formula, symmetry, system, method, V/N [Å³/atom], observed
NaSr2LaTe4, P2/m, -, MS0, 36, -
indium (In), I4/mmm, +2% axial strain in the [001] direction, PET-OMat-S (machine-learned potential), 27, unstrained In (I4/mmm): volume 26.02 Å³/atom (diffraction)
V6Mo3ZnW2, Immm, -, MACE-MPA-0 (machine-learned potential), 14, -
La2Ag5PtAl4, Cmmm, -, PET-OMat-S (machine-learned potential), 20, -
In₅N₃P₂, R-3m, -, DFT-PBEsol, 16, -
Li₂Ag₂TiS₄, C222, -, PET-MAD-S 1.6 (machine-learned potential), 25, -
La₃SbBiAs, C2/c, under an applied pressure of 0.5 GPa, DFT (LDA), 32, -
HfV₃P₂, I4mm, -0.75% equibiaxial strain in (110), r2SCAN+SOC, 14, -
KSrRhF₆, P312, +0.5% equibiaxial strain in (11-20), SevenNet-l3i5 (machine-learned potential), 17, -
ScPt2Ag, I4/mmm, -, DFT (r2SCAN), 16, -
Mg₃CdS₃Se, Cm, -, AM05, 24, -
VPd, Pmma, -, HSE12, 14, -
HfTiC, Pmn2₁, -, hybrid DFT (HSE06), 15, -
Ba₂CoSi, R3m, -, vdW-DF-cx, 31, -
Ni4In7Sn, P-43m, -, hybrid DFT (HSE06), 20, -
TaNb4, P-1, -, DFT (r2SCAN), 18, -
AlGaSnI₆, R3, +1% axial strain in the [1-100] direction, PET-OMat-S+D3(BJ) (machine-learned potential), 40, -
TaWSi₂C₄, P3m1, -, DFT (r2SCAN), 12, -
L21 TiCo₂Al, -, +1.2% equibiaxial strain in (001), BLYP, 13, -
hafnium monosulfide (HfS), I4₁md, -2% equibiaxial strain in (001), BEEF-vdW, 17, -
YAl₂Ge₂, P-3m1, -, DFT (r2SCAN), 21, volume 20.52 Å³/atom (diffraction)
W₂Cu, Fmmm, -, DFT-PBEsol, 14, -
AuBiTe₂, R-3m, -, DFT-PBEsol, 28, -
RbK₄CuO₂S, P4/mmm, -, DFT-PBEsol, 27, -
InGa₂N₃, Imm2, under an applied pressure of 2.5 GPa, DFT-PBEsol, 12, -
Ba4SrTe5, R-3m, +1.2% uniaxial strain along [0001], MS-PBEl, 44, -
YRu2GeSi, I4mm, +1% biaxial strain in the (001) plane, optB86b-vdW, 17, -
Mg₄Si₃GeN₈, P1, +1.2% axial strain in the [010] direction, DFT (r2SCAN), 11, -
TiNiGe, P4/nmm, -, rSCAN, 14, -
W₂Al, I4/mcm, -, hybrid DFT (HSE06), 15, -
Fe₂Pd₄CuPt, Cmmm, -, DFT (r2SCAN), 14, -
In₂AlGaS₄, Cm, -, DFT-PBEsol, 23, -